According to r2SCAN+D4, TaAl2O5F (#31) has a formation energy per atom of -3.3 eV/atom.
At the r2SCAN level, RhLu4LiSi4 (#11) shows a calculated band gap of 0.0 eV.
According to r2SCAN, Be7Zr6B16 (#166) has an atomic volume of 9 A^3/atom.
At the r2SCAN+rVV10 level, RbAuF4 (rubidium tetrafluoroaurate(III)) (#140) shows an atomic volume of 18 A^3/atom. Experiment gives it a volume of 18.86 Å³/atom (diffraction).
According to r2SCAN, MnLi2Br4 (#65) has a density of 3.87 g cm⁻³, a ΔE vs. competing phases of 2 meV atom⁻¹ and a cohesive energy of the solid of 3.20 eV/atom.
At the r2SCAN+rVV10 level, CdCs2Br2Cl2 (#11) shows a net magnetic moment μ of 0.0 μB/atom.
At the r2SCAN+rVV10 level, Co2RhCl6 (Pnnm) shows a ferromagnetic stabilization energy relative to the lowest competing magnetic order of -16.7 meV per magnetic atom.
At the r2SCAN level, MnH2 (manganese(II) hydride) (#225) shows a calculated band gap of 0.0 eV.
At the r2SCAN+U level, NaFeSe2O8 (#12) shows a maximum local magnetic moment of 4.02 Bohr magnetons, a μ0M of 0.00 T and a ferromagnetic stabilization energy relative to the lowest competing magnetic order of -8 meV per magnetic atom.
According to PBE, HfPbF6 (#148) has a calculated band gap of 5.4 eV.
According to PBE, Bi2FeAlO6 (R3) has a calculated band gap of 1.0 eV.
At the r2SCAN level, RbKBr2F4 (P4/mmm) shows a net magnetic moment μ of 0.0 μB/atom.
At the r2SCAN+rVV10 level, HBO2 (P21) shows a formation energy per atom of -1.9 eV/atom. Experimentally, HBO2 (phase not stated) has a formation enthalpy of -794.25 kJ/mol (298.15 K).
According to r2SCAN, AcF3 (actinium(III) fluoride) (#176) has a B0 of 46 GPa.
At the r2SCAN+U level, Mn2CdO3 (#164) shows a density of 6.42 g cm⁻³ and a ΔE vs. competing phases of 14 meV atom⁻¹.
According to r2SCAN, TiH2 (P63/mmc) has a density of 3.86 g cm⁻³, a ΔE vs. competing phases of 56 meV atom⁻¹, a cohesive energy of the solid of 3.61 eV/atom and an electronic DOS g(EF) of 0.25 per eV per atom. As measured, TiH2 (phase not stated) has a density of 3.9 g/cm³ (285 K) and a cohesive energy of 3.59 eV per atom.
According to PBE, CuV2S4 (Fd-3m) has a density of 4.10 g cm⁻³, a ΔE vs. competing phases of 77 meV atom⁻¹, a cohesive energy of the solid of 4.57 eV/atom and an electronic DOS g(EF) of 0.68 per eV per atom. In the lab, it shows a density of 4.12 g/cm³ (spinel, X-ray density).
At the r2SCAN level, CoNi3N (Pm-3m) shows a formation energy per atom of 0.1 eV/atom.
At the PBE level, SnF2 (P41212) shows a net magnetic moment μ of 0.0 μB/atom.
According to HSE06, AgLiSe (#129) has a calculated band gap of 1.6 eV.
According to r2SCAN+rVV10, BiLiCs2 (#63) has a density of 4.48 g cm⁻³, a ΔE vs. competing phases of 3 meV atom⁻¹ and a cohesive energy of the solid of 2.00 eV/atom.
According to r2SCAN+rVV10, Na3Rb2Cs3Br8 (#47) has a density of 3.67 g cm⁻³ and a cohesive energy of the solid of 3.08 eV/atom.
According to HSE06, CaB2C2 (#140) has a formation energy per atom of -0.4 eV/atom.
At the r2SCAN+rVV10, contact part level, FeAgCl6 (#10) (element: Fe) shows a Fermi-contact part of the iron hyperfine field (HFF) of 25.0 T.
At the r2SCAN+rVV10 level, NbCsTe3 (#52) shows an atomic volume of 36 A^3/atom.
At the r2SCAN+U level, Na3FeP2O8 (#15) shows a net magnetic moment μ of 0.0 μB/atom. Measurements on Na3FeP2O8 (C2/c) find a saturation moment per atom of 0.375 μB (powder, in a saturating field, 1.4 K, pulsed-field magnetisation to 50 T).
At the r2SCAN+rVV10 level, I2O3 (iodine(III) oxide) (#5) shows a density of 5.01 g cm⁻³ and a cohesive energy of the solid of 2.31 eV/atom.
According to r2SCAN, In3Pd2IrCa3 (#189) (spin-paired calculation) has an atomic volume of 22 A^3/atom.
According to r2SCAN+rVV10, ZrHfI6 (#31) has a formation energy per atom of -1.1 eV/atom.
According to r2SCAN, SnGeSe2 (P21/m) has a net magnetic moment μ of 0.0 μB/atom.
At the HSE06 level, CoO(OH) (cobalt(III) oxide hydroxide) (#29) shows a calculated band gap of 3.6 eV.
At the r2SCAN+rVV10 level, beta-tantalum oxide nitride shows a calculated band gap of 2.3 eV. In experiments on it, the band gap is 2.5 eV.